First-principles data

At the r2SCAN level, CaLi2O2 (P-3m1, No. 164) shows a high-frequency dielectric constant ε∞ (r2SCAN) of 3.13.
According to r2SCAN, Ag24OS7Br8 (P-1, No. 2) has a high-frequency dielectric constant ε∞ (r2SCAN) of 6.73.
According to r2SCAN, Sr5O4Te (Cmmm, No. 65) has a high-frequency dielectric constant ε∞ (r2SCAN) of 3.95.
At the r2SCAN level, Cs5As3O10 (C2/c, No. 15) shows a high-frequency dielectric constant ε∞ (r2SCAN) of 2.64.
According to r2SCAN, sarcopside-type magnesium phosphate has a high-frequency dielectric constant ε∞ (r2SCAN) of 2.54.
According to r2SCAN, WS2 (P31m) has a high-frequency dielectric constant ε∞ (r2SCAN) of 17.66. Experimentally, WS2 (3R, R3m) has an electronic permittivity of 6.8 (along c, 77 K, derived from reflectance at 0.83 um, liquid-nitrogen temperature).
At the r2SCAN level, Si7C7H9 (Cm) shows a high-frequency dielectric constant ε∞ (r2SCAN) of 3.74.
According to r2SCAN, In10Cd4CuAg5Li4S24 (P1, No. 1) has a high-frequency dielectric constant ε∞ (r2SCAN) of 5.66.
At the r2SCAN level, Ag2ZnSiO4 (Pc) shows a high-frequency dielectric constant ε∞ (r2SCAN) of 4.04.
According to r2SCAN, BaGa2Te4 (P422) has a high-frequency dielectric constant ε∞ (r2SCAN) of 7.60.
According to r2SCAN, Ga2Ca6As2Se5 (R-3m, No. 166) has a high-frequency dielectric constant ε∞ (r2SCAN) of 7.11.
According to r2SCAN, chalcopyrite cadmium germanium arsenide has a high-frequency dielectric constant ε∞ (r2SCAN) of 15.62. As measured, it has an electronic permittivity of 12.253 (chalcopyrite, in the basal plane).
According to r2SCAN, Y3SbS6 (R-3, No. 148) has a high-frequency dielectric constant ε∞ (r2SCAN) of 7.01.
According to r2SCAN, BaLa2O4 (P1) has a high-frequency dielectric constant ε∞ (r2SCAN) of 3.74.
At the r2SCAN level, Al5O3N3 (Pmm2, No. 25) shows a high-frequency dielectric constant ε∞ (r2SCAN) of 3.36.
According to r2SCAN, AlLiSi2C3 (Cmc2_1, No. 36) has a high-frequency dielectric constant ε∞ (r2SCAN) of 7.04.
According to r2SCAN, Mg2ZnS3 (Cc) has a high-frequency dielectric constant ε∞ (r2SCAN) of 4.24.
At the r2SCAN level, Rb2Zn3S4 (Ibam) shows a high-frequency dielectric constant ε∞ (r2SCAN) of 4.26.
At the r2SCAN level, Zn2GaPN4 (I-4) shows a high-frequency dielectric constant ε∞ (r2SCAN) of 5.13.
According to r2SCAN, MgO (R-3m) has a high-frequency dielectric constant ε∞ (r2SCAN) of 3.00. Measurements on MgO (rocksalt, Fm-3m) find an electronic permittivity of 2.95 (single crystal, 295 K, infrared reflectance).
At the r2SCAN level, OsSbS (P2_1/c, No. 14) shows a high-frequency dielectric constant ε∞ (r2SCAN) of 16.05.
At the r2SCAN level, IrAsTe (P213) shows a high-frequency dielectric constant ε∞ (r2SCAN) of 16.89.
According to r2SCAN, AlTe (P63/mmc) has a high-frequency dielectric constant ε∞ (r2SCAN) of 7.07.
According to r2SCAN, AcNaN2H2 (Cm, No. 8) has a high-frequency dielectric constant ε∞ (r2SCAN) of 4.47.
At the r2SCAN level, V2W2O11 (P-1) shows a high-frequency dielectric constant ε∞ (r2SCAN) of 5.03.
At the r2SCAN level, Tl3CsF4 (Pm, No. 6) shows a high-frequency dielectric constant ε∞ (r2SCAN) of 3.58.
According to r2SCAN, InKO2 (R-3m, No. 166) has a high-frequency dielectric constant ε∞ (r2SCAN) of 3.60.
At the r2SCAN level, ZnInGaSnAs2P2 (P-421m) shows a high-frequency dielectric constant ε∞ (r2SCAN) of 11.21.
At the r2SCAN level, AlInN2 (Pna2_1, No. 33) shows a high-frequency dielectric constant ε∞ (r2SCAN) of 5.46.
At the r2SCAN level, CoAlO3 (R3c) shows a high-frequency dielectric constant ε∞ (r2SCAN) of 6.71.
According to r2SCAN, Sc5CuS8 (F-43m, No. 216) has a high-frequency dielectric constant ε∞ (r2SCAN) of 7.31.
At the r2SCAN level, BeZnTe2 (Pna2_1, No. 33) shows a high-frequency dielectric constant ε∞ (r2SCAN) of 7.29.